{"compound": "orthorhombic intermetallic Ti2NbAl2", "space_group": "Pmn21", "method": "DFT-PBEsol", "atomic volume [Å^3/atom]": 16.1}
{"compound": "monoclinic In2MoO6 (indium molybdenum oxide)", "space_group": "C2/c", "method": "r²SCAN+rVV10", "ΔH_f [eV per atom]": -1.99}
{"compound": "tetragonal Ag22Cd14Zn8S9 (silver cadmium zinc sulfide)", "space_group": "P-4m2", "method": "DFT-r2SCAN", "density [g/cm3]": 7.74, "decomposition energy (negative if stable) [meV per atom]": 38, "cohesion energy [eV per atom]": 2.53, "N(E_F) [per eV per atom]": 0.18}
{"compound": "FeV2O5", "space_group": "P-1", "method": "a test of r²SCAN+U's magnetic order (no splitting calculated)", "mean AM spin splitting at the HSE06 level [eV]": 0.000}
{"compound": "K2Tl2Bi", "space_group": "C2/c", "method": "r²SCAN+rVV10", "ΔH_f [eV per atom]": -0.27}
{"compound": "trigonal Zr4Sc2O8Se2S", "space_group": "P-3m1", "method": "r²SCAN+rVV10", "B_0 [GPa]": 89}
{"compound": "Fe3O5", "space_group": "P21/c", "method": "r²SCAN+U", "computed electronic band gap [eV]": 0.58}
{"compound": "tetragonal Co12Pd4N3 (cobalt palladium nitride)", "space_group": "I4/mmm", "method": "DFT-r2SCAN", "shear modulus of elasticity [GPa]": 90, "Young's modulus (Y) [GPa]": 236}
{"compound": "tetragonal intermetallic NbRuIn2Sn3", "space_group": "P-421m", "method": "DFT-r2SCAN", "ΔH_f [eV per atom]": -0.05}
{"compound": "monoclinic CuAl2Sn2P5 (copper aluminum tin phosphide)", "space_group": "C2", "method": "DFT-r2SCAN", "atomic volume [Å^3/atom]": 21.7}
{"compound": "tetragonal Ti2VMoTe5 (titanium vanadium molybdenum telluride)", "space_group": "I4mm", "method": "r²SCAN+rVV10", "computed electronic band gap [eV]": 0.00}
{"compound": "rhombohedral NbCaNaSiO6", "space_group": "R3", "method": "DFT-r2SCAN", "ΔH_f [eV per atom]": -2.92}
{"compound": "rhombohedral Cs6O4N10", "space_group": "R-3c", "method": "DFT-HSE06", "computed electronic band gap [eV]": 2.54}
{"compound": "orthorhombic WNF", "space_group": "Imma", "system": "spin-restricted", "method": "DFT-r2SCAN", "atomic volume [Å^3/atom]": 11.9}
{"compound": "tetragonal intermetallic Lu2Ta5V3Fe20", "space_group": "I-4m2", "method": "DFT-r2SCAN", "ΔH_f [eV per atom]": -0.04}
{"compound": "cubic MgPtTe (magnesium platinum telluride)", "space_group": "F-43m", "system": "(1 1 0) facet", "method": "r²SCAN+rVV10", "E_vac − E_F [eV]": 4.01}
{"compound": "LiBaH3", "space_group": "Pm-3m", "method": "DFT-r2SCAN", "magnetic moment [μB/atom]": 0.00}
{"compound": "orthorhombic Cu3Te4Cl4", "space_group": "Cmce", "method": "optB86b-vdW", "density [g/cm3]": 4.77, "decomposition energy (negative if stable) [meV per atom]": 72}
{"compound": "Zn2SiO4", "space_group": "P4122", "method": "DFT-r2SCAN", "ΔH_f [eV per atom]": -2.18, "observed": "Zn2SiO4 (willemite, R-3): formation enthalpy = -1584 kJ/mol (298 K)"}
{"compound": "Ir3BSb", "space_group": "P-1", "method": "r²SCAN+rVV10", "ΔH_f [eV per atom]": -0.08}
{"compound": "monoclinic Ba2SrAl2N4 (barium strontium aluminum nitride)", "space_group": "P21/c", "method": "DFT-r2SCAN", "atomic volume [Å^3/atom]": 17.0}
{"compound": "rhombohedral AgSbTeSe", "space_group": "R3m", "method": "r²SCAN+rVV10", "density [g/cm3]": 7.08, "decomposition energy (negative if stable) [meV per atom]": 27, "cohesion energy [eV per atom]": 2.95}
{"compound": "RbLi(NO3)2", "space_group": "P-421m", "method": "DFT-r2SCAN", "magnetic moment [μB/atom]": 0.00}
{"compound": "orthorhombic intermetallic Na2HgSn", "space_group": "Cmcm", "system": "temperature: 300, doping: 20", "method": "a constant relaxation time in r²SCAN with spin-orbit coupling", "n-type Seebeck coefficient S (CRTA, n = 10²⁰ cm⁻³, T = 300 K) [μV/K]": -1, "Seebeck coefficient at 300 K and a hole concentration of 10²⁰ cm⁻³ in the constant relaxation time approximation [μV/K]": 28}
{"compound": "cubic BeAl2O4 (beryllium aluminum oxide)", "space_group": "Fd-3m", "system": "compare: structure", "method": "DFT (LDA)", "DFT-LDA bandgap E_g [eV]": 6.96, "observed": "BeAl2O4 (Pnma): band gap = 9.0 eV (single crystal, 300 K, estimate from VUV reflection and luminescence excitation spectra)"}
{"compound": "trigonal InTi4N5 (indium titanium nitride)", "space_group": "P-31m", "method": "DFT-r2SCAN", "magnetic moment [μB/atom]": 0.00}
{"compound": "cubic intermetallic Nb5Co3", "space_group": "Im-3m", "method": "DFT-PBEsol", "atomic volume [Å^3/atom]": 14.9}
{"compound": "cubic intermetallic Sc2FeRh", "space_group": "Fm-3m", "system": "double counting: fixed, bands: r2scan, kelvin: 600", "method": "r²SCAN+DMFT at 600 K with a fixed double counting, paramagnetic", "DMFT gap in the paramagnetic phase [eV]": 0.0, "DFT+DMFT mass enhancement factor": 1.20, "DMFT electronic specific heat coefficient per formula unit [mJ/(mol K²)]": 7.4, "maximum persistent local magnetic moment along one axis in the paramagnetic state (DMFT) [μB]": 0.27, "max. local √⟨m_z²⟩ (DMFT) [μB]": 1.59}
{"compound": "tetragonal LiCaP (lithium calcium phosphide)", "space_group": "P4/nmm", "method": "DFT-r2SCAN", "magnetic moment [μB/atom]": 0.00}
{"compound": "Bi2FeMoO7", "space_group": "Cc", "method": "r²SCAN+rVV10", "density [g/cm3]": 7.80, "decomposition energy (negative if stable) [meV per atom]": 74, "cohesion energy [eV per atom]": 4.93}
{"compound": "orthorhombic intermetallic Nb12MoSn3(1 1 4)", "space_group": "Pmmm", "method": "DFT-r2SCAN", "E_vac − E_F [eV]": 3.95}
{"compound": "Sc3B4C", "space_group": "C2/m", "system": "(11-2) surface", "method": "DFT-r2SCAN", "surface energy γ [J/m^2]": 2.37}